DFT results

## Pd2Zr (001) surface (I4/mmm, No. 139)
r2SCAN results
surface energy: 1.7 J/m2

## TaHoF8 (Cccm, No. 66)
r2SCAN results
remark: 4f moments left out
net magnetic moment: 0.0 μB/atom

## scheelite HfGeO4
r2SCAN results
shear modulus: 104 GPa
Young's modulus: 272 GPa

## PbS2 (101) surface (P2, No. 3)
r2SCAN+rVV10 results
remark: perhaps lowered by a distortion
surface energy: 0.4 J/m2

## PtNiCo2 (Cmcm, No. 63)
r2SCAN results
calculated band gap: 0.0 eV

## Nb2SrSe4 (Pbcm, No. 57)
HSE06 results
calculated band gap: 1.1 eV

## CuAu-ordered AlGaN2, temperature: 300, grain: 20
r2SCAN results
lattice thermal conductivity in its best direction at 300 K by the Boltzmann equation in r2SCAN: 158.45 W/(m K)
mean lattice thermal conductivity with one isotope of each element at 300 K by the Boltzmann equation in r2SCAN: 154.73 W/(m K)
share of the heat-carrying phonons' scattering that is by four-phonon collisions at 300 K by the Boltzmann equation in r2SCAN: 2.1 %
free path beyond which half of the heat is carried at 300 K by the Boltzmann equation in r2SCAN: 326.0 nm
lattice thermal conductivity along a at 300 K by the Boltzmann equation in r2SCAN: 158.45 W/(m K)
lattice thermal conductivity along b at 300 K by the Boltzmann equation in r2SCAN: 158.45 W/(m K)

## Au5Rb (P6/mmm, No. 191)
r2SCAN results
density: 13.48 g/cm³
energy above competing phases: -43 meV/atom
cohesive energy: 3.19 eV/atom
states at Fermi level: 0.22 per eV per atom

## chalcopyrite BeSiAs2 (I-42d, No. 122)
HSE06 results
calculated least direct gap: 1.66 eV
calculated band gap with spin-orbit coupling: 1.55 eV

## Nb4N5 (I4/m)
r2SCAN results
ratio of the second-greatest to the greatest of the three principal plasma energies: 0.37
share of sunlight that a flat surface absorbs: 39 %
transmittance of daylight through a film 10 nm thick: 27 %
plasmonic quality −ε1/ε2 at 633 nm: 0.29
reflectance at 633 nm: 67 %
contrast of the reflectance between polarisations at 633 nm: 3 points

## NbLiSiO5 (Pnma, No. 62)
r2SCAN results
net magnetic moment: 0.0 μB/atom

## NiNb (Fd-3m, No. 227)
r2SCAN results
density: 8.84 g/cm³
energy above competing phases: 88 meV/atom
cohesive energy: 5.67 eV/atom
states at Fermi level: 0.94 per eV per atom

## Pr23Os7Tl4 (P63mc)
PBEsol results
remark: 4f moments left out
net magnetic moment: 0.0 μB/atom

## NbRbSe2 (P63/mmc, No. 194)
r2SCAN+rVV10 results
formation energy: -1.2 eV/atom

## SnPd3O8 (P2, No. 3)
AMSET without the carriers' screening of phonons (r2SCAN's bands fitted to HSE06's, with spin-orbit coupling) results
share of polar phonons in the pure crystal's scattering of electrons at 900 K: 84 %
ratio of the best axis's peak power factor with electrons at 900 K by AMSET to the worst axis's at that doping: 2.1
peak power factor with electrons at 900 K by AMSET along the best axis: 27.3 μW/(cm K²)
conductivity with 10¹⁹ electrons per cm³ at 900 K by AMSET: 16 S/cm
mobility with 10¹⁹ electrons per cm³ at 900 K by AMSET: 10 cm²/(V s)

## Hf5ON4 (001) surface (I4/m, No. 87)
r2SCAN results
work function: 2.3 eV

## fluorite-type Al2Cu (Fm-3m, No. 225)
r2SCAN results
volume: 16 Å³/atom
measured: Al2Cu (I4/mcm): volume = 14.96 Å³/atom (diffraction)

## Y4Rh3PtSbTe3 (R3m), temperature: 600, bands: hse06, carriers: holes, doping: 19
perturbation theory (r2SCAN) results
electronic permittivity, as AMSET was given it: 16.9

## Nb2NiO6 (Pbcn, No. 60)
r2SCAN+U results
bulk modulus: 166 GPa

## Cs2Te2 (Pbam), (301) surface
r2SCAN+rVV10 results
surface energy: 0.3 J/m2

## Ru3YB2 (P6/mmm, No. 191)
PBEsol results
calculated band gap: 0.0 eV
measured: band gap = 0 eV (a metal, no gap)

## AlMg2CuS4 (Pmn21, No. 31)
r2SCAN results
electronic permittivity: 4.71
lowest optical vibration at Γ: 65 cm⁻¹
highest vibration at Γ, with the longitudinal shift: 480 cm⁻¹

## Ta3BaO8 (Cmmm, No. 65)
r2SCAN results
volume: 13 Å³/atom

## Ga2MgSiAs4 (I-42m, No. 121)
r2SCAN results
volume: 23 Å³/atom